DFT results

Calculations on AlSbO4 (P21) with hybrid DFT (HSE06) yield a computed direct band gap of 4.974 eV.
Calculations on CuGePS (R3m) (+2.25% shear strain between [1-100] and [11-20]) with hybrid DFT (HSE06) (remark: without LO-TO splitting) yield a highest-frequency Γ mode without LO–TO splitting of 426 cm^-1.
With hybrid DFT (HSE06), we obtain for Cu3Ag (I4/mmm) (on the lattice of Pd3Ag) a computed Eg of 0.0 eV.
Calculations on Ag₃Tl₃Te₅Se (Cm, No. 8) with DFT (PBEsol) yield a computed Eg of 0.0 eV.
With HISS, we obtain for Ag2CdSiSeTe3 (Cm) (-1.2% biaxial strain in the (100) plane) (remark: without LO-TO splitting) a highest-frequency Γ mode without LO–TO splitting of 407 cm^-1.
With hybrid DFT (HSE06), we obtain for CdInPSe (R3m, No. 160) a computed direct band gap of 1.343 eV.
With PET-OMat-S (machine-learned potential), we obtain for Ru2AlGa (P4/mmm) an average volume per atom of 14 A^3/atom.
With PET-MAD-S 1.6+D3(BJ) (machine-learned potential), we obtain for As4S5 (P21/m) (at 2 GPa) an average volume per atom of 23 A^3/atom. In the lab, As4S5 (P21/m) at ambient pressure shows a volume of 25.16 Å³/atom (diffraction).
With DFT (PBEsol), we obtain for Ga3AlPAs3 (P3m1) a minimum optical phonon frequency ω_min at the Γ point (imaginary modes negative) of 48.67 cm^-1.
Calculations on SbGa₃N₃As (Cm, No. 8) with DFT (PBEsol) yield a density of electronic states g(E) within roughly 0.2 eV on either side of the Fermi level of 0.035 states/eV per atom.
With TASK, we obtain for AgAlSTe (I2₁2₁2₁, No. 24) a computed Eg of 2.3 eV.
Calculations on cubic dicalcium silicide with DFT (r2SCAN) (remark: without LO-TO splitting) yield a highest-frequency Γ mode without LO–TO splitting of 227 cm^-1.
Calculations on MgPtCuSn (F4̄3m, No. 216) with DFT (PBEsol) yield a density of electronic states g(E) within roughly 0.2 eV on either side of the Fermi level of 0.257 states/eV per atom and a ⟨vF⟩ of 10.73 10⁵ m/s.
Calculations on CdHgZn₂O₄ (R3m, No. 160) with hybrid DFT (HSE06) yield a CBM effective mass of 0.14 m_0.
With DFT (PBEsol), we obtain for RbNaBe₂P₂ (P4mm, No. 99) (remark: doubtful) a static dielectric constant of 12.
Calculations on CsNaHgTe₂ (I4̄m2, No. 119) with DFT (PBEsol) yield a Debye temperature ΘD from the average sound velocity of 134.8 K.